First-principles data

compound & space group & case & method & remark & mean atomic volume [Å³/atom] & observed \\
\hline
HgSSeZn & No. 156 & - & PET-OMAD-S (machine-learned potential) & - & 23.8 & - \\
Br4ClCs2ISn2 & No. 123 & SL with (m, n) = (2, 2) & PET-OMat-S (machine-learned potential) & - & 41.8 & - \\
Pt (platinum) & - & - & DFT (PBE) & - & 15.6 & volume = 15.08 Å³/atom (diffraction) \\
Hg2MgSe3 & No. 5 & - & MACE-MPA-0 (machine-learned potential) & doubtful: it relaxed to a cell whose proportions differ from the given one's by over 8% & 28.5 & - \\
NbPb2S4Ta & No. 187 & SL with (m, n) = (1, 1) & PET-OMAD-S (machine-learned potential) & - & 21.3 & - \\
BaAl4 & I4/mmm & - & DFT (PBEsol) & - & 23.0 & - \\
CaNSr & No. 13 & SL with (m, n) = (2, 2) & optB88-vdW & - & 26.4 & - \\
Au2GeLu2Sn & No. 156 & SL with (m, n) = (2, 2) & rev-vdW-DF2 & - & 21.4 & - \\